Compound  Symmetry  Case  Method  Remark  Result  measured
La2Si7C5N4F2  Cmc21  -  r²SCAN  -  shear modulus 122 GPa; Young's modulus 300 GPa  -
LiMgTi4N6  Pmmm  -  r²SCAN  -  density 4.51 g/cm³; energy above competing phases 12 meV/atom; cohesive energy 5.89 eV/atom; states at Fermi level 0.17 per eV per atom  -
MgNi2Sn  Fm-3m  (221)-oriented surface, spin-unpolarized  r²SCAN  -  surface energy 1.32 J/m2  -
Rb3KTe4  Pbam  -  r2SCAN+rVV10  -  calculated Kane energy of the transition across the least direct gap 0.00 eV  -
chalcopyrite MgSnAs2  I-42d  temperature: 600, bands: hse06, carriers: electrons, doping: 19  AMSET without the carriers' screening of phonons (r2SCAN's bands fitted to HSE06's, with spin-orbit coupling)  -  Seebeck coefficient with 10¹⁹ electrons per cm³ at 600 K by AMSET -136 μV/K  -
Li2Ni9Si3O16  Cm  -  r²SCAN  -  formation energy -1.82 eV/atom  -
FeTlAlH6  C2/m  -  r2SCAN+rVV10  -  density 4.58 g/cm³; energy above competing phases 87 meV/atom; cohesive energy 2.76 eV/atom  -
GeSiB5  C2  (100)-oriented surface  r2SCAN+rVV10  -  surface energy 2.48 J/m2  -
pyrite-type NiSe2  -  -  r²SCAN  -  net magnetic moment 0.00 μB/atom  -
Cs2LiCu5Se6  P42/nnm  -  r²SCAN  -  density 5.45 g/cm³; energy above competing phases 19 meV/atom; cohesive energy 3.34 eV/atom; states at Fermi level 0.63 per eV per atom  -
ordered ZnGe0.5Si0.5Sb2  I-4  -  HSE  -  volume 28.1 Å³/atom  -
defect-spinel Al2S3  -  -  DD-RSH-CAM  -  calculated band gap 3.07 eV  Al2S3 (wurtzite): band gap 4.1 eV (298 K)
YTiO3  P1  -  r2SCAN+U  -  bulk modulus 148 GPa  YTiO3 (orthorhombic perovskite (GdFeO3 type), Pnma): bulk modulus 163 GPa (295 K, synchrotron powder XRD in diamond-anvil cell)
ordered Sr0.5Ca0.5O2  C2/m  gap: HSE06, wavelength: 589, thickness: 500  r2SCAN with independent particles and HSE06's gap, at long wavelengths  -  long-wave refractive index by independent particles 1.76; long-wave birefringence by independent particles 0.176  -
Se2S  C2/m  -  r2SCAN+rVV10  -  volume 23.8 Å³/atom  -
DyHg  Pm-3m  -  r²SCAN  4f moments left out  net magnetic moment 0.00 μB/atom  -
9R-Si  -  -  r²SCAN  -  volume 20.2 Å³/atom  Si (Fd-3m): volume 20.02 Å³/atom (diffraction)
Ag2HgSiSe3S  Cm  -  HSE06+D3  -  calculated least direct gap 1.33 eV; density 6.23 g/cm³; energy above competing phases 40 meV/atom  -
Co3Si2P4  P21/c  (102)-oriented surface  r²SCAN  -  surface energy 1.45 J/m2  -
Ca2BN2  R-3m  spin-orbit: if heavy  phonons alone in r2SCAN, at 300 K  -  phonon-limited resistivity at 300 K in r2SCAN, with any correction for spin-orbit coupling 29.60 μΩ cm; mean free path of electrons at 300 K in r2SCAN, with any correction for spin-orbit coupling 15.3 nm  -
Mg3PbO  Pm-3m  -  r2SCAN+rVV10  -  formation energy -1.11 eV/atom  -
ScGaO3  Pna21  -  r²SCAN  -  shear modulus 70 GPa; Young's modulus 185 GPa  -
K3C4S  P3m1  -  r2SCAN+rVV10  -  calculated band gap 0.00 eV  -
Ba3TiO5  Amm2  -  r²SCAN  -  net magnetic moment 0.00 μB/atom  -
ZnAlAsSe  P3m1  -  DD-r2SCANH with spin-orbit coupling  -  calculated band gap 2.62 eV  -
half-Heusler YAuSn  F-43m  -  r²SCAN  -  density 8.95 g/cm³; energy above competing phases -176 meV/atom; cohesive energy 4.56 eV/atom  -
BiCuSn3Te5  P3m1  -  r2SCANh  -  net magnetic moment 0.00 μB/atom  -
YTa2O5N  Pc  gap: HSE06, wavelength: 589, thickness: 500  r2SCAN with independent particles and HSE06's gap  -  spread of the onset of absorption between polarisations 0.11 eV; absorption coefficient at 589 nm 0.00 per μm; limiting solar efficiency of a film 500 nm thick 0.0 %; electronic permittivity by independent particles 5.05; Abbe number 25.9  -
ZnAl3ZrN5  R3m  gap: HSE06, wavelength: 589, thickness: 500  r2SCAN with independent particles and HSE06's gap, at long wavelengths  -  long-wave refractive index by independent particles 2.31; long-wave birefringence by independent particles 0.029  -
Cs2ZnPb  Cmcm  -  HSE  -  calculated least direct gap 0.62 eV; calculated band gap with spin-orbit coupling 0.58 eV; density 4.81 g/cm³; energy above competing phases -4 meV/atom  -
Bi2O2S  Pnnm  -  an optimally tuned hybrid with spin-orbit coupling  -  calculated band gap 1.31 eV  -
Sc2VMoC4  P-6m2  -  r²SCAN  -  formation energy -0.59 eV/atom  -